According to HSE06, cubic Cs2NaCdF6 (cesium sodium cadmium fluoride) (Fm-3m) has a mean atomic volume of 18.3 Å3/atom.
When unstrained GaN (P63mc) is measured, the volume is 11.52 Å³/atom (diffraction). At the HSE06 level, rocksalt gallium(III) nitride (-3% biaxial strain in the (111) plane) shows a mean atomic volume of 8.9 Å3/atom.
At the vdW-DF3-opt1 level, hexagonal intermetallic TaRu3 (P6_3/mmc) shows a mean atomic volume of 14.4 Å3/atom.
At the rVV10 level, Pb2CdI6 (P-31m) (-1.5% biaxial strain in the (0001) plane) shows a mean atomic volume of 40.4 Å3/atom.
According to AM05, tetragonal intermetallic La2ZnGa3Al4 (P-4m2) has a mean atomic volume of 19.8 Å3/atom.
When CaMgSn (Pnma) is measured, the volume is 26.68 Å³/atom (diffraction). At the PBEsol level, tetragonal intermetallic CaMgSn (P4/nmm) shows a mean atomic volume of 26.8 Å3/atom.
At the r2SCAN level, hexagonal intermetallic LaPdPb (P6_3mc) shows a mean atomic volume of 25.7 Å3/atom.
According to PBEsol, Ni3Ga2In (P4/mmm) has a mean atomic volume of 12.9 Å3/atom.
At the LDA level, HfSnS4 (I-4) (remark: doubtful: it relaxed to a cell whose proportions differ from the given one's by over 8%) shows a mean atomic volume of 25.3 Å3/atom.
At the PBEsol level, orthorhombic manganese diantimonide (Pnnm) shows a mean atomic volume of 20.1 Å3/atom.
At the WC level, ZrVN (P3m1) shows a mean atomic volume of 13.1 Å3/atom.
At the r2SCAN level, Li2Na2HfTe4 (C222) shows a mean atomic volume of 53.3 Å3/atom.
According to AM05, trigonal BaSbAs (P3m1) has a mean atomic volume of 31.6 Å3/atom.
At the PBEsol level, tetragonal intermetallic V2Cu3Zn (P4/mmm) shows a mean atomic volume of 12.2 Å3/atom.
Experimentally, unstrained InP (F-43m) has a volume of 25.41 Å³/atom (diffraction). At the LDA level, rocksalt indium(III) phosphide (-0.75% uniaxial strain along [111]) shows a mean atomic volume of 20.0 Å3/atom.
According to PET-OMat-S (machine-learned potential), tetragonal Ti2ZrVGe2 (titanium zirconium vanadium germanide) (P-4m2) has a mean atomic volume of 16.9 Å3/atom.
According to LDA, tetragonal CuHg2InTe4 (copper mercury indium telluride) (I-42m) has a mean atomic volume of 30.9 Å3/atom.
According to AM05+U, cubic Ba2IrZnO6 (barium iridium zinc oxide) (Fm-3m) (at 3 GPa) (remark: not the ground state) has a mean atomic volume of 12.5 Å3/atom.
According to PET-OMat-S (machine-learned potential), Mn2AlGe (I4mm) has a mean atomic volume of 13.7 Å3/atom.
At the SCAN+rVV10 level, TiGe3C4 (R3m) shows a mean atomic volume of 12.2 Å3/atom.
At the optB86b-vdW level, NbIrCo (P63/mmc) shows a mean atomic volume of 14.0 Å3/atom.
At the HSE06 level, tetragonal intermetallic MgCdSc8Zr2 (I4/mmm) shows a mean atomic volume of 23.9 Å3/atom.
According to rev-vdW-DF2, BaZnGaSi2 (I-4m2) has a mean atomic volume of 21.5 Å3/atom.
At the r²SCAN+D3(BJ) level, cubic intermetallic LaYGaZn (F-43m) shows a mean atomic volume of 24.3 Å3/atom.